{"compound": "trigonal Sn2GeSi9", "space_group": "P3m1", "system": "-1.2% uniaxial strain along [0001]", "method": "DFT-PBEsol", "remark": "without LO-TO splitting", "highest zone-center phonon [cm⁻¹]": 475}
{"compound": "tetragonal manganese thiogallate", "space_group": "I-4", "system": "-3% biaxial strain in the (001) plane", "method": "SevenNet-0 (machine-learned potential)", "remark": "without LO-TO splitting", "highest zone-center phonon [cm⁻¹]": 316}
{"compound": "monoclinic ordered Ga0.5Al0.5As", "space_group": "Cm", "method": "DFT (r2SCAN)", "remark": "without LO-TO splitting", "highest zone-center phonon [cm⁻¹]": 372}
{"compound": "trigonal lithium iodide", "space_group": "P-3m1", "system": "+1% uniaxial strain along [1-100], other dimensions held", "method": "vdW-DF2", "remark": "without LO-TO splitting", "highest zone-center phonon [cm⁻¹]": 272, "measured": "LiI (Fm-3m): highest zone-centre phonon 144 cm⁻¹ (film, far-infrared transmission)"}
{"compound": "tetragonal zirconium diantimonide", "space_group": "I4/mcm", "method": "DFT-PBEsol", "remark": "without LO-TO splitting", "highest zone-center phonon [cm⁻¹]": 259}
{"compound": "tetragonal CaCu2P2", "space_group": "I4/mmm", "method": "hybrid DFT (HSE06)", "remark": "without LO-TO splitting", "highest zone-center phonon [cm⁻¹]": 431}
{"compound": "trigonal CsLiGeF6", "space_group": "P312", "system": "on the lattice of RbLiGeF6", "method": "DFT-PBEsol", "remark": "without LO-TO splitting", "highest zone-center phonon [cm⁻¹]": 600}
{"compound": "tetragonal LaNi2Ga2", "space_group": "I4/mmm", "system": "on the lattice of LaAg2Ga2", "method": "DFT (r2SCAN)", "remark": "without LO-TO splitting", "highest zone-center phonon [cm⁻¹]": 201}
{"compound": "tetragonal Co2ZnSi2", "space_group": "P4/mbm", "method": "MACE-MPA-0 (machine-learned potential)", "remark": "without LO-TO splitting", "highest zone-center phonon [cm⁻¹]": 393}
{"compound": "CaYCuZn", "space_group": "F-43m", "method": "hybrid DFT (HSE06)", "remark": "without LO-TO splitting", "highest zone-center phonon [cm⁻¹]": 201}
{"compound": "rhombohedral ZnRhF6", "space_group": "R-3", "system": "+2.4% biaxial strain in the (0001) plane, other dimensions held", "method": "DFT-PBEsol", "remark": "without LO-TO splitting", "highest zone-center phonon [cm⁻¹]": 595}
{"compound": "orthorhombic MoSiB4", "space_group": "Immm", "method": "DFT-PBEsol", "remark": "without LO-TO splitting", "highest zone-center phonon [cm⁻¹]": 935}
{"compound": "tetragonal PtNi2Ga", "space_group": "P4/mmm", "method": "DFT (r2SCAN)", "remark": "without LO-TO splitting", "highest zone-center phonon [cm⁻¹]": 253}
{"compound": "α-ThSi2-type lanthanum digermanide", "method": "hybrid DFT (HSE06)", "remark": "without LO-TO splitting", "highest zone-center phonon [cm⁻¹]": 218}
{"compound": "orthorhombic MgSiPBi", "space_group": "I212121", "method": "DFT (r2SCAN)", "remark": "without LO-TO splitting", "highest zone-center phonon [cm⁻¹]": 418}
{"compound": "TlSe-type In0.5Ga0.5Te", "system": "+1% biaxial strain in the (110) plane", "method": "PET-MAD-S 1.6 (machine-learned potential)", "remark": "without LO-TO splitting", "highest zone-center phonon [cm⁻¹]": 228}
{"compound": "tetragonal KSrNb2O6", "space_group": "P4/mmm", "method": "SevenNet-0 (machine-learned potential)", "remark": "without LO-TO splitting", "highest zone-center phonon [cm⁻¹]": 656}
{"compound": "hR24-tungsten triboride", "method": "hybrid DFT (HSE06)", "remark": "without LO-TO splitting", "highest zone-center phonon [cm⁻¹]": 1000}
{"compound": "Y3PdAl3Si2", "space_group": "P-62m", "method": "PET-OMat-S (machine-learned potential)", "remark": "without LO-TO splitting", "highest zone-center phonon [cm⁻¹]": 311}
{"compound": "monoclinic KRbMg3GeP4", "space_group": "P2", "system": "+2.4% uniaxial strain along [001]", "method": "hybrid DFT (HSE06)", "remark": "without LO-TO splitting", "highest zone-center phonon [cm⁻¹]": 380}
{"compound": "rhombohedral ordered Cd0.6Hg0.4Se", "space_group": "R3m", "method": "DFT-PBEsol", "remark": "without LO-TO splitting", "highest zone-center phonon [cm⁻¹]": 188}
{"compound": "rhombohedral YInCO", "space_group": "R-3m", "method": "HSE12", "remark": "without LO-TO splitting", "highest zone-center phonon [cm⁻¹]": 603}
{"compound": "Cd3Zn2Se2Te3", "space_group": "Imm2", "system": "-2% biaxial strain in the (010) plane", "method": "hybrid DFT (HSE06)", "remark": "without LO-TO splitting", "highest zone-center phonon [cm⁻¹]": 201}
{"compound": "monoclinic HgTl2PbCl4", "space_group": "C2/m", "method": "DFT-PBEsol", "remark": "without LO-TO splitting", "highest zone-center phonon [cm⁻¹]": 196}
{"compound": "cubic Y2Rh", "space_group": "Fm-3m", "method": "DFT-PBEsol", "remark": "without LO-TO splitting", "highest zone-center phonon [cm⁻¹]": 171}
{"compound": "orthorhombic lithium metatitanate", "space_group": "Cmmm", "method": "hybrid DFT (HSE06)", "remark": "without LO-TO splitting", "highest zone-center phonon [cm⁻¹]": 678}
{"compound": "orthorhombic YAgS2", "space_group": "P212121", "system": "on the lattice of YAgSe2", "method": "PET-OMat-S (machine-learned potential)", "remark": "doubtful; without LO-TO splitting", "highest zone-center phonon [cm⁻¹]": 316}
{"compound": "hexagonal GdSH", "space_group": "P63/mmc", "method": "hybrid DFT (HSE06)", "remark": "without LO-TO splitting", "highest zone-center phonon [cm⁻¹]": 1188}
{"compound": "orthorhombic ordered In0.8Ga0.2Sb", "space_group": "Imm2", "system": "-2.4% biaxial strain in the (001) plane", "method": "DFT (r2SCAN)", "remark": "without LO-TO splitting", "highest zone-center phonon [cm⁻¹]": 211}
{"compound": "rhombohedral Cd3BeSe4", "space_group": "R3m", "method": "hybrid DFT (HSE06)", "remark": "without LO-TO splitting", "highest zone-center phonon [cm⁻¹]": 535}
{"compound": "rhombohedral YNiAuZn", "space_group": "R3m", "system": "+1.5% biaxial strain in the (0001) plane", "method": "DFT-PBEsol", "remark": "without LO-TO splitting", "highest zone-center phonon [cm⁻¹]": 203}
{"compound": "trigonal Mg5ZnTe6", "space_group": "P-31m", "method": "SG4", "remark": "without LO-TO splitting", "highest zone-center phonon [cm⁻¹]": 295}